Sn2S3 (space group C2/m) by HSE06 => calculated bandgap 0.68 eV [experimental value: Sn2S3 (Pnma): band gap 1.1 eV (single crystal, XPS and inverse photoemission)]
tetragonal ordered Sn$_{0.3}$Si$_{0.7}$ (space group I$\bar{4}$m2, no. 119), -1.5% biaxial strain in the (001) plane, other dimensions held by HSE06 => calculated bandgap 0.00 eV
LaHfNbO6 (space group P-31c), +1% biaxial strain in the (0001) plane, other dimensions held by HSE12+SOC => calculated bandgap 5.81 eV
hexagonal magnesium boron nitride (space group P6$_{3}$/mmc, no. 194), at 12 GPa by PBEsol => calculated bandgap 1.36 eV
trigonal WTi$_{2}$C$_{2}$Si (space group P3m1, no. 156) by HSE06 => calculated bandgap 0.00 eV
cubic calcium manganese chromium selenide CaMnCr$_{4}$Se$_{8}$ (space group F$\bar{4}$3m, no. 216), -0.5% uniaxial strain along [111] by HSE06 => calculated bandgap 1.32 eV
orthorhombic zinc germanium nitride, +2.25% biaxial strain in the (001) plane, other dimensions held by HSE06 => calculated bandgap 3.02 eV [experimental value: unstrained ZnGeN2 (orthorhombic, Pna21): band gap 3.3 eV (direct)]
orthorhombic ordered Si$_{0.75}$Ge$_{0.25}$O$_{2}$ (space group Pmmm, no. 47) by GW (G0W0@r2SCAN) => calculated bandgap 7.20 eV